When gamma-TiAl (space group P4/mmm) (at 10 GPa) is calculated with EAM (force field) (remark: without LO-TO splitting), the highest zone-center phonon frequency is 345 cm⁻¹.
We ran r²SCAN on MoZr2C2N (space group P3m1) (remark: without LO-TO splitting) and found that its highest zone-center phonon frequency is 609 cm⁻¹.
When AgAl3 (space group Pm-3m) is calculated with GGA-PBEsol (remark: without LO-TO splitting), the highest zone-center phonon frequency is 286 cm⁻¹.
We ran GGA-PBEsol on layered LiCoO2 (space group R-3m) (ε_biax = -1.2% in the (0001) plane) (remark: without LO-TO splitting) and found that its highest zone-center phonon frequency is 596 cm⁻¹. As measured, unstrained LiCoO2 (rhombohedral layered, R-3m) has a highest zone-centre phonon of 595 cm⁻¹ (Raman spectroscopy).